- tetragonal KCoO2 (space group I-42d, no. 122): r2SCAN+U formation energy -1.42 eV per atom
- orthorhombic CuZnBS3 (space group C2221, no. 20): hybrid DFT (HSE06) theoretical band gap 2.98 eV
- corundum-type Mg4Nb2O9: DFT (r2SCAN) formation energy -3.00 eV per atom; vs experimental value: formation enthalpy -4424 kJ/mol (powder, DSC heat of reaction of MgO with Nb2O5)
- perovskite potassium vanadium trifluoride: DFT-PBE formation energy -2.64 eV per atom
- tetragonal Cu4ThO8 (space group I4/mmm, no. 139): DFT (r2SCAN) volume 15.3 Å³ per atom
- tetragonal RbLiZnS2 (space group I-4m2, no. 119): r2SCAN+rVV10 density 3.49 g/cm³, energy above competing phases -42 meV/atom, cohesive energy 3.39 eV/atom
- tetragonal ordered In0.5Ga0.5N (space group I-42d, no. 122): DFT (r2SCAN) formation energy -0.34 eV per atom
- tetragonal Rb2LiFeF6 (space group P4/mmm, no. 123): r2SCAN+U density 4.08 g/cm³, energy above competing phases 43 meV/atom
- monoclinic CuMnTeO6 (space group C2, no. 5), element: Li: r2SCAN+U mean binding energy of Li in the voids 3.55 eV per atom, mean voltage on filling with Li 3.55 V, swelling on filling with Li 11.2 %, Li atoms taken up per formula unit 1, energy above rivals once filled with Li 35 meV per atom
- cubic V3Co (space group Pm-3n, no. 223): DFT (r2SCAN) magnetic moment 0.00 μB per atom
- monoclinic RbCr5Te4Se4 (space group C2/m, no. 12), transition: Curie: PBE force theorem, Monte Carlo Curie temperature by the force theorem 184 K
- triclinic Al3VO6 (space group P-1, no. 2): r2SCAN+U volume 8.9 Å³ per atom
- orthorhombic SrReO3 (space group Imma, no. 74): BEEF-vdW theoretical band gap 0.89 eV
- rhombohedral U3WO9(OH)3 (space group R3, no. 146): r2SCAN+U volume 13.2 Å³ per atom
- tetragonal La2PtN2 (space group I4/mmm, no. 139): DFT (r2SCAN) magnetic moment 0.00 μB per atom
- RbPbCl3 (space group Pnma): r2SCAN+rVV10 theoretical band gap 4.41 eV